DFT results

| crystal | space group | case | method | remark | result | measured |
|---|---|---|---|---|---|---|
| Sn4Se5S3 | Cm | - | PBE+D3(BJ) | doubtful | average high-frequency dielectric constant 10.92; orientationally averaged refractive index in the long-wavelength limit 3.304 | - |
| K2AgSbS4 | Fddd, no. 70 | - | PBE | - | average volume per atom 30 A^3/atom | K2AgSbS4 (Pnn2): volume = 27.04 Å³/atom (diffraction) |
| La2AlRuO6 | P4/mmm, no. 123 | under 1.5 GPa | PET-MAD-S 1.6 (machine-learned potential) | - | average volume per atom 11 A^3/atom | - |
| ordered Cd0.5Zn0.5Te | P-4m2, no. 115 | - | LDA | - | theoretical direct gap Eg,dir 0.871 eV | - |
| La2ScTiO6 | P4/mmm | - | MACE-MPA-0 (machine-learned potential) | without LO-TO splitting | highest Γ-point phonon frequency 673 cm⁻¹ | - |
| LiAlSn2O6 | R3, no. 146 | - | PBE | doubtful | hole effective mass (harmonic mean over directions) 1.875 m0 | - |
| CdGa2Se4 | I-4 | on the lattice of CdGa2S4 | PBEsol | without LO-TO splitting | highest Γ-point phonon frequency 291 cm⁻¹ | unstrained CdGa2Se4 (I-4): highest zone-centre phonon = 257 cm⁻¹ (single crystal, room-temperature Raman) |
| Na3CaBiSe4 | P-43m, no. 215 | - | SevenNet-l3i5 (machine-learned potential) | - | wavenumber of the lowest-lying optical phonon at the Brillouin zone centre (negative if imaginary) 44.89 cm⁻¹ | - |